Within HSE06, orthorhombic PbVO2(SeO3)F (Pbca, orthorhombic) is found to have a computed E_g (direct) of 4.29 eV.
Within LDA, O3-lithium cobalt oxide (remark: without LO-TO splitting) is found to have a highest-frequency Γ mode without LO–TO splitting of 604 cm^-1. When LiCoO2 (R-3m) is measured, the highest zone-centre phonon is 595 cm⁻¹ (rhombohedral layered, Raman spectroscopy).
Within r2SCAN0, hexagonal yttrium orthoaluminate (using the r²SCAN-relaxed structure) is found to have a computed E_gap of 6.51 eV.
Zr2Co (I4/mcm) was studied in BLYP, where its ΔH_f equals -0.30 eV per atom. When it is measured, the formation enthalpy is -79.3 kJ/mol (by direct synthesis calorimetry).